{"formula": "orthorhombic CsRb2Br3", "sg": "Immm, no. 71", "xc": "r2SCAN+rVV10", "volume per atom [Å³ per atom]": 42.5}
{"formula": "monoclinic Mg3Ag2Au4", "sg": "C2/c, no. 15", "xc": "r2SCAN", "volume per atom [Å³ per atom]": 17.6}
{"formula": "C10H9NO2Se", "sg": "P-1", "experimental value": "volume 10.50 Å³/atom (298 K, diffraction)", "xc": "r2SCAN+rVV10", "volume per atom [Å³ per atom]": 9.7}
{"formula": "Nb5V", "sg": "C2/m", "xc": "r2SCAN", "volume per atom [Å³ per atom]": 17.5}
{"formula": "monoclinic CeCuNpS4", "sg": "P21/m, no. 11", "xc": "r2SCAN", "volume per atom [Å³ per atom]": 21.0}
{"formula": "orthorhombic ordered Rb0.75Li0.25Si", "sg": "Pnma, no. 62", "xc": "r2SCAN", "volume per atom [Å³ per atom]": 31.1}
{"formula": "tetragonal Co3ZnIn2", "sg": "P4/mmm, no. 123", "xc": "r2SCAN", "volume per atom [Å³ per atom]": 14.3}
{"formula": "Pd2Cu2Au7", "sg": "Immm", "xc": "r2SCAN", "volume per atom [Å³ per atom]": 16.6}
{"formula": "orthorhombic ordered Ga0.375Al0.625", "sg": "Cmmm, no. 65", "xc": "r2SCAN", "volume per atom [Å³ per atom]": 16.4}
{"formula": "rhombohedral Cs2NaAu3F12", "sg": "R-3, no. 148", "xc": "r2SCAN", "volume per atom [Å³ per atom]": 18.0}
{"formula": "hexagonal YAuZn", "sg": "P63/mmc, no. 194", "xc": "r2SCAN", "volume per atom [Å³ per atom]": 20.6}
{"formula": "Mn3Pd12Ge", "sg": "P4/mmm", "xc": "r2SCAN", "volume per atom [Å³ per atom]": 14.8}